First-principles data

Q: What does MS-PBEl give for Rb2MnI5Br (space group I4mm)?
A: The net spin moment is 0.33 μ_B/atom.

Task: estimate the HSE06 result for MnGa2Se4 (space group I-4) (-3.6% biaxial strain in the (001) plane, other dimensions held).
Answer: net spin moment 0.71 μ_B/atom

Q: What does r2SCAN give for MnFe2Ni (space group P4/mmm) (at 2.5 GPa)?
A: The net spin moment is 2.49 μ_B/atom.

Task: estimate the BLYP+U result for Na2V2Br5Cl (space group Amm2) (remark: not the ground state).
Answer: net spin moment 0.60 μ_B/atom

Task: estimate the r2SCAN result for MnGa2 (space group P4/mmm).
Answer: net spin moment 0.70 μ_B/atom

Task: estimate the OFR2 result for CoNi2Ga (space group P4/mmm).
Answer: net spin moment 0.51 μ_B/atom

Q: What does LDA give for B20 manganese monosilicide (space group P2_13) (+2.25% biaxial strain in the (001) plane)?
A: The net spin moment is 0.87 μ_B/atom.
Measurements on unstrained MnSi (cubic B20, P213) find a saturation moment per atom of 0.2 μB (single crystal, SQUID magnetometry).

Q: What does LDA give for Co2PdPt (space group P4/mmm)?
A: The net spin moment is 1.12 μ_B/atom.

Task: estimate the r2SCAN result for NbMnRuIr (space group F-43m) (-0.5% biaxial strain in the (111) plane).
Answer: net spin moment 1.22 μ_B/atom

Task: estimate the WC result for TiFe2Sn (space group Fm-3m) (on the lattice of TiRu2Sn) (remark: doubtful).
Answer: net spin moment 0.57 μ_B/atom

Q: What does LDA give for FeMn3Al4 (space group P4/mmm)?
A: The net spin moment is 0.86 μ_B/atom.

Task: estimate the r2SCAN result for Hf2VW (space group Fm-3m) (on the lattice of Nb2VW).
Answer: net spin moment 0.70 μ_B/atom

Q: What does HSE06 give for SrRuTeO6 (space group P312) (-2.4% uniaxial strain along [0001])?
A: The net spin moment is 0.22 μ_B/atom.

Task: estimate the AM05 result for CrNi5 (space group P4/mmm).
Answer: net spin moment 0.34 μ_B/atom

Q: What does HSE06 give for Co3Zn (space group P-6m2)?
A: The net spin moment is 1.37 μ_B/atom.

Task: estimate the PBEsol+SOC result for Ti3Pt2Au (space group P4/mmm) (on the lattice of Sc3Pt2Au).
Answer: net spin moment 0.32 μ_B/atom

Q: What does PBEsol+SOC give for TlCoF6 (space group R-3)?
A: The net spin moment is 0.50 μ_B/atom.

Q: What does r2SCAN give for AlNiF6 (space group R-3) (remark: doubtful: two programs disagree under PBEsol)?
A: The net spin moment is 0.38 μ_B/atom.

Q: What does HSE06 give for Mn2Pd3Cu (space group P4/mmm) (remark: doubtful: it relaxed to a cell whose proportions differ from the given one's by over 8%)?
A: The net spin moment is 0.00 μ_B/atom.

Q: What does PBEsol give for KNdTe2 (space group R-3m)?
A: The net spin moment is 0.75 μ_B/atom.

Q: What does PBEsol give for Cr3CoSn2 (space group P4mm)?
A: The net spin moment is 0.76 μ_B/atom.

Q: What does HSE06 give for DyPtBi (space group F-43m)?
A: The net spin moment is 1.67 μ_B/atom.

Q: What does PBEsol give for NdRuSi3 (space group I4mm)?
A: The net spin moment is 0.64 μ_B/atom.

Task: estimate the LDA result for Mn4Al3Si (space group P4/mmm) (+2.25% biaxial strain in the (001) plane).
Answer: net spin moment 0.74 μ_B/atom

Task: estimate the LDA result for TiCu (space group Pmmm) (on the lattice of TiIr).
Answer: net spin moment 0.00 μ_B/atom

Task: estimate the PBEsol+SOC result for AgCuF6 (space group R-3).
Answer: net spin moment 0.00 μ_B/atom

Task: estimate the AM05 result for MnCo4Cd2In (space group Pmmm) (on the lattice of MnCo4Al2In).
Answer: net spin moment 0.56 μ_B/atom

Q: What does optB88-vdW give for Mg2Co3In (space group Cmmm) (on the lattice of Mg2Rh3In)?
A: The net spin moment is 0.10 μ_B/atom.

Task: estimate the r²SCAN0 result for GdTaO4 (space group P2/c) (+2% biaxial strain in the (001) plane).
Answer: net spin moment 1.17 μ_B/atom
Experiment gives unstrained GdTaO4 (C2/c) a saturation moment per atom of 1.147 μB (powder, saturating magnetisation at 2 K and 9 T).

Task: estimate the LDA result for titanium(III) sulfide (Ti2S3) (space group C2/m) (on the lattice of Sc2S3).
Answer: net spin moment 0.07 μ_B/atom

Q: What does PBEsol give for HfRuCoAl (space group F-43m) (on the lattice of HfRuIrAl)?
A: The net spin moment is 0.00 μ_B/atom.

Q: What does LDA (VWN) give for ZrIr2Fe (space group P4/mmm)?
A: The net spin moment is 0.41 μ_B/atom.